Computed values

HSE06 predicts that H₂SSeY₂ (P3̄m1) has a computed band gap of 2.78 eV.
HSE06 gives CaLa₄Mg₅ (P4/mmm) a computed band gap of 0.00 eV.
WC predicts that AlMo₂PtTiW₃ (P1) has a computed band gap of 0.00 eV.
r2SCAN predicts that Pd7Au3 (C2/m) has a computed band gap of 0.00 eV.
HSE06 gives CoCu₅Y₆ (Immm) a computed band gap of 0.00 eV.
PBEsol predicts that GeLa₄P₂ (Cmcm) has a computed band gap of 0.00 eV.
PBEsol predicts that the (10-10) surface of Ti3TaSn2 (P-3m1) (4.0 Å film) has a computed band gap of 0.00 eV.
HSE06+D3 predicts that a 2D sheet of Hf₅S₅Se₃Te₂ (Cm) (2 ML) has a computed band gap of 0.67 eV.
HSE06 predicts that the (010) surface of Mg2Zn3Al2 (C2/m) (10.2 Å film) has a computed band gap of 0.00 eV.
HSE06 gives the (110) surface of zinc cyanamide (ZnCN₂) (I4̄2d) (thickness t = 12.4 Å) a computed band gap of 4.50 eV. In experiments on bulk ZnCN2 (I-42d), the band gap is 4.32 eV (indirect gap).
r2SCAN+D3(BJ) gives a 2D sheet of HfSe₆Ti₂ (P3̄1m) (2 ML) (remark: doubtful: the gap is so narrow that the bands may be crossed or inverted) a computed band gap of 0.05 eV.
HISS gives the (110) surface of CdGaNO (Pca2₁) (thickness t = 8.9 Å) a computed band gap of 2.49 eV.
TM predicts that In₃S₂Te₂ (P1̄) has a computed band gap of 0.00 eV.
r2SCAN+D3(BJ) gives a sheet of AgBSe2 (P-1) (2 layers) a computed band gap of 1.58 eV.
PBEsol gives a (100) film of SrMg2PtGa (about 9 Å thick, with Si for the outermost Ga) a computed band gap of 0.00 eV.
N12-SX predicts that the (101̄0) surface of AuLaS₂ (R3̄m) (thickness t = 7.7 Å) has a computed band gap of 0.62 eV.